MgHgSe2 (Cm) (at 4 GPa) was studied in DFT-PBEsol (remark: without LO-TO splitting), where its maximum zone-center phonon frequency (no LO-TO splitting) equals 321 1/cm.

Fr2CsK3Br6 (C2/m) was studied in DFT-r2SCAN, where its conduction-band effective mass equals 0.37 m0.

Within DFT-r2SCAN, molybdenum trifluoride (MoF3) (R-3c) (remark: not the ground state; without LO-TO splitting) is found to have a maximum zone-center phonon frequency (no LO-TO splitting) of 590 1/cm.

Within PET-OMat-S (machine-learned potential), PbCdLi2Br6 (R3) (remark: without LO-TO splitting) is found to have a maximum zone-center phonon frequency (no LO-TO splitting) of 207 1/cm.

Within DFT-PBEsol, Pb2MgSnSe4 (P2/m) (on the lattice of Pb2CdSnSe4) is found to have a min. optical phonon freq. at Γ (imag. as negative) of 37.27 1/cm.

Ga4SrO7 (C2/c) was studied in DFT-r2SCAN, where its mean atomic volume equals 14 Å^3/atom. Measurements on it find a volume of 14.11 Å³/atom (diffraction).

CrB-type YGe (Cmcm) (+2.4% shear strain between [010] and [100]) was studied in WC, where its calculated energy band gap equals 0.0 eV. As measured, unstrained YGe (Cmcm) has a band gap of 0 eV (metallic, no gap).

CrV3Zr4Ge4 (C2/m) (at 5 GPa) was studied in HISS, where its mean atomic volume equals 16 Å^3/atom.

Within MS0, TiMoS4 (R3m) (on the lattice of ZrMoS4) is found to have a density of states within about 0.2 eV of the Fermi energy of 0.362 states/eV per atom.

Within SCAN, CuNiTiMg (F-43m) is found to have a mean atomic volume of 14 Å^3/atom.

SrSn4Se5 (Immm) (-2% uniaxial strain along [010]) was studied in DFT-r2SCAN, where its min. optical phonon freq. at Γ (imag. as negative) equals -41.11 1/cm.

Zn5MgS3Se3 (P3m1) was studied in OFR2, where its calculated smallest direct gap equals 1.866 eV.

In3P2As (I-4m2) was studied in DFT (LDA), where its heat of formation equals -0.2 eV atom⁻¹.

CdS (R3m) was studied in Stillinger-Weber (force field), where its mean atomic volume equals 25 Å^3/atom. Experimentally, CdS (F-43m) has a volume of 24.81 Å³/atom (diffraction).

Within BLYP, Cd2Hg3STe4 (Cm) is found to have a calculated energy band gap of 0.0 eV.

GaScN2 (C2/m) was studied in DFT (LDA), where its calculated energy band gap equals 1.1 eV.